{"compound": "KAg2NbS4", "space_group": "I-42m", "method": "r²SCAN+rVV10", "formation energy [eV per atom]": -0.8}
{"compound": "tetragonal BiOCl", "expt.": "formation enthalpy -366.9 kJ/mol (298.15 K)", "method": "rev-vdW-DF2", "formation energy [eV per atom]": -1.4}
{"compound": "triclinic Li5Cr8Mo3O19", "space_group": "#1", "method": "r²SCAN+U", "volume [Å³ per atom]": 10}
{"compound": "hexagonal KNbS2", "space_group": "#187", "method": "DFT-r2SCAN", "energy to give off solid S [eV per atom]": 2.42, "mass that the first step gives off as S [%]": 4.1}
{"compound": "orthorhombic CaIrZn2", "space_group": "#63", "method": "DFT-r2SCAN", "shear modulus [GPa]": 21, "Young's modulus [GPa]": 55}
{"compound": "monoclinic V2O5", "space_group": "#12", "expt.": "volume 12.42 Å³/atom (diffraction)", "method": "r²SCAN+U", "volume [Å³ per atom]": 13}
{"compound": "trigonal NiTiIrO6", "space_group": "#149", "method": "r²SCAN+U", "density [g/cm³]": 7.12, "energy above competing phases [meV/atom]": 106, "states at Fermi level [per eV per atom]": 0.03}
{"compound": "hexagonal LaNi2H7", "space_group": "#191", "method": "DFT-r2SCAN", "volume [Å³ per atom]": 8}
{"compound": "tetragonal Li3AuS2", "space_group": "#132", "system": "gap: HSE06, wavelength: 1550, thickness: 500", "method": "an independent-particle absorption spectrum (r²SCAN, shifted to HSE06's gap)", "computed height of the onset of absorption above the band gap [eV]": 0.61, "spread of the onset of absorption between polarisations [eV]": 0.28, "absorption coefficient at 1550 nm [per μm]": 0.00, "limiting solar efficiency of a film 500 nm thick [%]": 1.6, "refractive index at 1550 nm": 2.26, "birefringence at 1550 nm": 0.002}
{"compound": "trigonal LuAgTe2", "space_group": "#156", "method": "vdW-DF-cx", "formation energy [eV per atom]": -0.8}
{"compound": "BeCo2OF4", "space_group": "I41/amd", "method": "r²SCAN+U", "largest altermagnetic splitting [eV]": 0.28, "mean altermagnetic splitting [eV]": 0.033, "lead of the best altermagnetic order over the best other [meV per magnetic atom]": 1.5}
{"compound": "orthorhombic CsFeTiO4", "space_group": "#46", "method": "DFT-r2SCAN", "density [g/cm³]": 3.67, "energy above competing phases [meV/atom]": 5, "cohesive energy [eV/atom]": 5.52}
{"compound": "trigonal LiCo2Se2", "space_group": "#164", "method": "DFT-r2SCAN", "formation energy [eV per atom]": -0.5}
{"compound": "triclinic Mn7Br13", "space_group": "#1", "method": "r²SCAN+U+rVV10", "density [g/cm³]": 4.37, "energy above competing phases [meV/atom]": 110}
{"compound": "monoclinic NbVI6", "space_group": "#10", "method": "r²SCAN+rVV10", "formation energy [eV per atom]": -0.6}
{"compound": "rhombohedral TlPF6", "space_group": "#148", "expt.": "TlPF6 (Pa-3): volume 15.64 Å³/atom (diffraction)", "method": "DFT-r2SCAN", "volume [Å³ per atom]": 14}